DFT results

β-LiAsSe2 / DFT-PBE (remark: doubtful) / mean high-frequency relative permittivity: 13.30 / direction-averaged n(0): 3.647
2H-SiC, +1.2% (10-10) biaxial strain / PET-MAD-S 1.6 (machine-learned potential) (remark: without LO-TO splitting) / highest Γ-point phonon frequency: 809 1/cm; vs lab value: unstrained SiC (3-layer polytype, F-43m): highest zone-centre phonon 795 cm⁻¹ (Raman)
Al2PBr in No. 160, same cell size and shape as Ga2PBr / PBE+D3(BJ) / bulk modulus B: 23 GPa
GaScAl2O6 in No. 146, under biaxial strain of -2.25% in the (0001) plane, other dimensions fixed / AM05 / hole effective mass (harmonic mean over directions): 1.587 m₀
MnFeNi2 in No. 47, [010]–[001] shear strain: +1.2% / PET-OMat-S (machine-learned potential) (remark: not the ground state; doubtful: it relaxed to a cell whose proportions differ from the given one's by over 8%) / strain-induced change in total energy: 0.563 meV per atom / shear component of the stress tensor: 1.256 GPa
IrSn2 in No. 225 / revPBE / D(E) averaged from about 0.2 eV below to about 0.2 eV above E_F: 0.468 states/eV per atom / average Fermi velocity: 7.195 10⁵ m/s
SrRuO3 in Imma / vdW-DF-C09 / E_f: -2.2 eV per atom
W2MoSi6 in No. 12, -0.5% (010) biaxial strain / DFT-r2SCAN / mean atomic volume: 13 Å³ per atom
ordered In0.875Al0.125As in No. 25, +3% (001) biaxial strain / DFT-r2SCAN / longest As–X distance (X = first-shell neighbor): 2.685 angstrom / out-of-plane strain normal to (001): -3.323 %
BeSnO2 in No. 122 / DFT-PBEsol / theoretical min. direct gap: 0.796 eV
Sr2SnTiO6 in No. 25 / DFT (LDA) / theoretical band-gap energy: 2.3 eV
Nb2WMoS8 in No. 25, +1% (010) biaxial strain / r²SCAN+D3(BJ) / mean atomic volume: 19 Å³ per atom
Au in Fm-3m, at 5 GPa / DFT-PBEsol / mean atomic volume: 17 Å³ per atom; vs lab value: Au (Fm-3m) at ambient pressure: volume 16.96 Å³/atom (diffraction)
GeTe in Pnma / rVV10 / mean atomic volume: 29 Å³ per atom; vs lab value: GeTe (Fm-3m): volume 27.27 Å³/atom (diffraction)
WMoTe4 in P-6m2, +1.2% shear strain between [1-100] and [0001] / rev-vdW-DF2 / mean distance to the closest neighbouring atom: 2.733 angstrom / minimum first-shell distance around Mo: 2.730 angstrom / longest Mo–X distance (X = first-shell neighbor): 2.733 angstrom
YInTeSe in No. 160 / DFT (LDA) / mean atomic volume: 29 Å³ per atom